First-principles data

We ran r2SCAN meta-GGA on FeHf2NbO8 [Cmm2] and found that its crystal density is 7.445 g/cm³, its average nearest-neighbor distance ⟨d_NN⟩ is 2.001 Å, its a is 6.690 Å, its b is 6.755 Å, its lattice parameter c is 6.256 Å and its mean bond length between the Fe site and its 6 nearest neighbours is 2.040 Å.
We ran DFT (PBE) on LuO3Sc [R32] and found that its crystal density is 6.854 g/cm³, its average nearest-neighbor distance ⟨d_NN⟩ is 2.144 Å, its a is 5.537 Å, its lattice parameter c is 14.67 Å and its mean bond length between the Sc site and its 6 nearest neighbours is 2.163 Å.
We ran DFT (PBE) on Mg5S2Se2Te [R3m] and found that its crystal density is 2.937 g/cm³, its average nearest-neighbor distance ⟨d_NN⟩ is 2.541 Å, its a is 4.220 Å, its lattice parameter c is 51.83 Å and its mean bond length between the Mg site and its 4 nearest neighbours is 2.591 Å.
We ran DFT (PBEsol) on L12 Pt3Zn [Pm-3m] and found that its crystal density is 18.56 g/cm³, its average nearest-neighbor distance ⟨d_NN⟩ is 2.740 Å, its a is 3.875 Å and its mean bond length between the Zn site and its 12 nearest neighbours is 2.740 Å. In the lab, it shows a = 3.893 Å (L1_2, below about 800 C).
When Hf2ZrSiO8 [Amm2] is calculated with DFT-LDA, the crystal density is 8.148 g/cm³, the average nearest-neighbor distance ⟨d_NN⟩ is 1.900 Å, the a is 3.584 Å, the b is 6.577 Å, the lattice parameter c is 10.45 Å and the mean bond length between the Si site and its 4 nearest neighbours is 1.816 Å.
When PbSi3C2Ge2 [Cm] is calculated with DFT (PBEsol), the crystal density is 5.350 g/cm³, the average nearest-neighbor distance ⟨d_NN⟩ is 2.097 Å, the a is 10.96 Å, the b is 3.080 Å, the lattice parameter c is 8.613 Å and the lattice angle β of the conventional cell is 100.4 deg.
When MoZrC2 [P3m1] is calculated with DFT (PBEsol), the crystal density is 6.776 g/cm³, the average nearest-neighbor distance ⟨d_NN⟩ is 2.110 Å, the a is 3.658 Å, the lattice parameter c is 8.932 Å and the mean bond length between the Zr site and its 4 nearest neighbours is 2.155 Å.
We ran DFT (PBE) on C3NZr4 [R-3m] and found that its crystal density is 6.695 g/cm³, its average nearest-neighbor distance ⟨d_NN⟩ is 2.319 Å, its a is 3.316 Å, its lattice parameter c is 32.42 Å and its mean bond length between the Zr site and its 6 nearest neighbours is 2.344 Å.
When BGaIn4N6 [Cm] is calculated with r2SCAN meta-GGA, the crystal density is 6.778 g/cm³, the average nearest-neighbor distance ⟨d_NN⟩ is 1.870 Å, the a is 5.764 Å, the b is 10.02 Å, the lattice parameter c is 5.294 Å and the lattice angle β of the conventional cell is 90.02 deg.
We ran r2SCAN meta-GGA on Ba2ScNbO6 [P4/mmm] and found that its crystal density is 6.002 g/cm³, its average nearest-neighbor distance ⟨d_NN⟩ is 2.173 Å, its a is 4.116 Å, its lattice parameter c is 8.305 Å and its mean bond length between the Ba site and its 12 nearest neighbours is 2.926 Å.
When Hg3Sb2 [Pn-3m] is calculated with DFT (PBEsol), the crystal density is 9.104 g/cm³, the average nearest-neighbor distance ⟨d_NN⟩ is 2.925 Å, the a is 6.756 Å and the mean bond length between the Hg site and its 4 nearest neighbours is 2.925 Å.
We ran DFT (PBE) on Ge2O6Sn [C222] and found that its crystal density is 3.537 g/cm³, its average nearest-neighbor distance ⟨d_NN⟩ is 1.773 Å, its a is 5.532 Å, its b is 9.891 Å, its lattice parameter c is 6.178 Å and its mean bond length between the Ge site and its 4 nearest neighbours is 1.751 Å.
When NbNi5Ta2Ti2 [P4/mmm] is calculated with DFT (PBEsol), the crystal density is 10.42 g/cm³, the average nearest-neighbor distance ⟨d_NN⟩ is 2.622 Å, the a is 2.735 Å, the lattice parameter c is 17.98 Å and the average distance from the Ni site to its first coordination shell is 2.759 Å.
We ran DFT-LDA on CaZrO3 [Pnma] and found that its crystal density is 4.793 g/cm³, its average nearest-neighbor distance ⟨d_NN⟩ is 2.120 Å, its a is 5.709 Å, its b is 7.907 Å, its lattice parameter c is 5.504 Å and its mean bond length between the Zr site and its 6 nearest neighbours is 2.081 Å. Measurements on CaZrO3 (Pnma) find a density of 4.621 g/cm³ (perovskite type, X-ray cell volume) and a = 4.02 Å (perovskite, on the paper's own axes).
We ran DFT (PBEsol) on iron diantimonide [Pnnm] (optimized from an orthorhombic Pnn2 cell) and found that its crystal density is 8.588 g/cm³, its average nearest-neighbor distance ⟨d_NN⟩ is 2.525 Å, its a is 5.774 Å, its b is 6.429 Å, its lattice parameter c is 3.119 Å and its shortest Fe nearest-neighbor distance is 2.525 Å. Experimentally, it has a density of 8.16 g/cm³ (loellingite, 298 K) and a = 5.828, b = 6.533, c = 3.196 Å (300 K, synchrotron powder diffraction, on the paper's own axes).
When tin disulfide [P4_2/mnm] is calculated with DFT (PBEsol), the crystal density is 4.352 g/cm³, the average nearest-neighbor distance ⟨d_NN⟩ is 2.514 Å, the a is 6.080 Å, the lattice parameter c is 3.774 Å and the mean bond length between the S site and its 3 nearest neighbours is 2.555 Å. Experiment gives SnS2 (hexagonal, P-3m1) a density of 4.5 g/cm³.
We ran DFT-LDA on FeAs [F-43m] and found that its crystal density is 6.477 g/cm³, its average nearest-neighbor distance ⟨d_NN⟩ is 2.216 Å, its a is 5.118 Å and its mean bond length between the As site and its 4 nearest neighbours is 2.216 Å. In experiments on FeAs (Pnma), the density is 7.85 g/cm³ (300 K).
We ran r2SCAN meta-GGA on HfZr3S8 [P-43m] and found that its crystal density is 4.766 g/cm³, its average nearest-neighbor distance ⟨d_NN⟩ is 2.533 Å, its a is 6.274 Å and its mean bond length between the S site and its 10 nearest neighbours is 3.009 Å.
We ran DFT-LDA on GeNbSiTi [Pm] and found that its crystal density is 6.661 g/cm³, its average nearest-neighbor distance ⟨d_NN⟩ is 2.510 Å, its a is 5.022 Å, its b is 3.682 Å, its lattice parameter c is 6.512 Å and its lattice angle β of the conventional cell is 90.16 deg.
We ran DFT (PBE) on O6SnSr2Ta [P4/mmm] and found that its crystal density is 6.636 g/cm³, its average nearest-neighbor distance ⟨d_NN⟩ is 2.201 Å, its a is 4.134 Å, its lattice parameter c is 8.357 Å and its mean bond length between the Ta site and its 6 nearest neighbours is 2.033 Å.
We ran DFT (PBEsol) on HgBe3S2Se2 [P3m1] and found that its crystal density is 5.176 g/cm³, its average nearest-neighbor distance ⟨d_NN⟩ is 2.179 Å, its a is 3.671 Å, its lattice parameter c is 12.37 Å and its mean bond length between the Be site and its 4 nearest neighbours is 2.205 Å.
We ran DFT (PBEsol) on Fe3NiN [Pm-3m] (+1.5% uniaxial strain along [110]) and found that its crystal density is 7.648 g/cm³, its average nearest-neighbor distance ⟨d_NN⟩ is 2.017 Å, its shortest Ni–neighbor distance in the first coordination shell is 2.617 Å, its longest Ni–neighbour distance in the first coordination sphere is 2.677 Å and its mean ε_trans is -0.497 %.
When GeMn3 [Pm-3m] is calculated with DFT (PBEsol), the crystal density is 8.427 g/cm³, the average nearest-neighbor distance ⟨d_NN⟩ is 2.548 Å, the a is 3.603 Å and the mean bond length between the Mn site and its 12 nearest neighbours is 2.548 Å. As measured, it has a = 3.802 Å (powder, X-ray Rietveld refinement).
When Hf2SnO6 [P-3m1] is calculated with DFT (PBEsol), the crystal density is 9.782 g/cm³, the average nearest-neighbor distance ⟨d_NN⟩ is 2.180 Å, the a is 3.543 Å, the lattice parameter c is 8.926 Å and the mean bond length between the Sn site and its 8 nearest neighbours is 2.196 Å.
When Cd2SeTe [P-4m2] is calculated with DFT (PBE), the crystal density is 5.436 g/cm³, the average nearest-neighbor distance ⟨d_NN⟩ is 2.747 Å, the a is 4.540 Å, the lattice parameter c is 6.394 Å and the shortest Cd nearest-neighbor distance is 2.716 Å.
When Ge5Si3 [Cm] is calculated with DFT (PBEsol), the crystal density is 4.265 g/cm³, the average nearest-neighbor distance ⟨d_NN⟩ is 2.402 Å, the a is 14.67 Å, the b is 3.934 Å, the lattice parameter c is 6.815 Å and the lattice angle β of the conventional cell is 117.7 deg.
When CdFeIn8 [C222] is calculated with DFT (PBEsol), the crystal density is 7.485 g/cm³, the average nearest-neighbor distance ⟨d_NN⟩ is 2.701 Å, the a is 6.892 Å, the b is 10.51 Å, the lattice parameter c is 6.660 Å and the mean bond length between the Fe site and its 8 nearest neighbours is 2.677 Å.
When BP2Sb [P3m1] is calculated with DFT (PBEsol), the crystal density is 4.679 g/cm³, the average nearest-neighbor distance ⟨d_NN⟩ is 2.150 Å, the a is 3.298 Å, the lattice parameter c is 7.329 Å and the mean bond length between the Sb site and its 4 nearest neighbours is 2.725 Å.
We ran DFT (PBEsol) on STO [Amm2] and found that its crystal density is 5.145 g/cm³, its average nearest-neighbor distance ⟨d_NN⟩ is 2.073 Å, its a is 3.893 Å, its b is 5.513 Å, its lattice parameter c is 5.517 Å and its mean bond length between the Sr site and its 12 nearest neighbours is 2.756 Å. In the lab, SrTiO3 (Pm-3m) shows a density of 5.13 g/cm³ (specific gravity).
We ran DFT (PBE) on MoNb [Pm-3m] and found that its crystal density is 9.352 g/cm³, its average nearest-neighbor distance ⟨d_NN⟩ is 2.793 Å, its a is 3.225 Å and its mean bond length between the Mo site and its 8 nearest neighbours is 2.793 Å.
We ran DFT (PBE) on NaCl-type cadmium telluride and found that its crystal density is 7.002 g/cm³, its average nearest-neighbor distance ⟨d_NN⟩ is 3.053 Å, its a is 6.106 Å and its mean bond length between the Cd site and its 6 nearest neighbours is 3.053 Å. As measured, CdTe (sphalerite, F-43m) has a density of 5867 kg/m³.
When germania [Pna2_1] is calculated with DFT (PBE), the crystal density is 3.556 g/cm³, the a is 5.235 Å and the lattice parameter c is 5.140 Å. Experimentally, GeO2 (tetragonal, P42/mnm) has a density of 6.239 g/cm³ (298 K).